Computed values

r2SCAN+U predicts that Co6P7O24 [P21/m] has a cell volume per atom of 11.5 A^3/atom.
HSE06 gives La4Ti5Si4O22 [C2/m] a theoretical Eg of 0.60 eV.
r2SCAN gives Y2PPo [I41/amd] a magnetic moment of 0.00 μB per atom.
Boltzmann equation in r2SCAN+rVV10, with Hg's mass set to 69.7 gives MgHgS2 [P-4m2] (temperature: 300, mass of: Hg, mass: 69.7) a κl,avg (300 K, BTE, r2SCAN, mass of one element modified) of 2.78 W/(m·K), a lattice thermal conductivity along the most conductive direction at 300 K (BTE, r2SCAN, atomic mass of one element changed) of 3.21 W/(m·K), a minimum over directions of the lattice thermal conductivity κl at 300 K from r2SCAN Boltzmann transport with mass substitution on one element of 1.91 W/(m·K), a r2SCAN-BTE phonon thermal conductivity anisotropy factor (highest/lowest direction) at 300 K after changing the atomic mass of one element of 1.68, an orientationally averaged lattice thermal conductivity κl at 300 K with monoisotopic elements and mass substitution on one species (Peierls–Boltzmann equation, r2SCAN) of 2.81 W/(m·K) and a r²SCAN BTE mode-averaged phonon linewidth normalized by frequency at 300 K with mass substitution on one element of 5.48 %.
DD-r2SCANH with spin-orbit coupling predicts that TiCu3CsSe4 [P21/m] has a theoretical Eg of 2.45 eV.
r2SCAN gives In3S4 [Fd-3m] a magnetic moment of 0.00 μB per atom.
r2SCAN gives AgZnMn4Se8 [F-43m] a magnetic moment of 1.07 μB per atom.
r2SCAN, with independent particles predicts that Sc2SbS [R-3m] has a k_film(365 nm) of 1.85 and a film n at 365 nm of 2.29.
r2SCAN predicts that the (01-12) 3R-InAgO2 surface has an ionisation energy of 5.49 eV.
r2SCAN predicts that In2CaO4 [Fd-3m] has an E_form of -2.25 eV/atom.
r2SCAN predicts that Al3Zr3C [Fd-3m] has a ρ of 5.12 g cm⁻³, a formation energy ΔEcp relative to the most competing phases of 79 meV/atom, an energy of cohesion of 5.70 eV/atom and an electronic density of states at the Fermi level N(EF) of 0.76 per eV per atom.
r2SCAN predicts that Zn7CaO8 [P3m1] (remark: without LO-TO splitting) has a highest optical phonon frequency at Γ of 558 cm-1.
r2SCAN predicts that the (001) surface of ZrTi2O [Cmmm] has an E_vac − EF of 3.67 eV.
r2SCAN+U gives ZnWO4 [P2/c] a cell volume per atom of 11.0 A^3/atom. Measurements on ZnWO4 (P2/c) find a volume of 11.07 Å³/atom (293 K, diffraction).
r2SCAN+U predicts that karrooite (Ti2MgO5) [Cmcm] (temperature: 300, carriers: holes, doping: 19) has an effective polar-mode energy Epo of 84 meV and an input longitudinal modulus for the AMSET calculation of 283 GPa.
phonons alone in r2SCAN, at 300 K predicts that Ag3Mg2Ba [Cmcm] has a r2SCAN electron mean free path at 300 K, including any spin-orbit correction of 6.9 nm and an intrinsic (phonon-limited) resistivity ρe-ph at T = 300 K (r²SCAN plus SOC correction, if any) of 32.03 micro-ohm cm.